Calculated properties

orthorhombic Fe7Pd in Cmmm, #65, +2% uniaxial strain along [100] by GGA-PBEsol => density of states within about 0.2 eV of the Fermi energy 0.936 states/eV per atom, electron spin polarization in an energy window around EF -5.38 %, maximum local spin moment 2.702 Bohr magnetons
hexagonal tungsten mononitride in P63mc, #186, +3% shear strain between [0001] and [1-100] by r²SCAN => density of states within about 0.2 eV of the Fermi energy 0.667 states/eV per atom, average band velocity magnitude at EF 3.927 10⁵ m/s, energy relative to the unstrained structure 2.219 meV per atom, τ_shear 1.981 GPa
tetragonal hafnium silicate in P-4m2, #115 by GGA-PBEsol => cell volume per atom 10 Å3/atom; vs experimental value: HfSiO4 (I41/amd): volume = 10.73 Å³/atom (diffraction)
HgBi3 in I4/mmm by r²SCAN => length of lattice vector a 5.401 Å, cell length c 8.206 Å, mass per unit volume 11.48 g cm⁻³, average nearest-neighbor distance 3.391 Å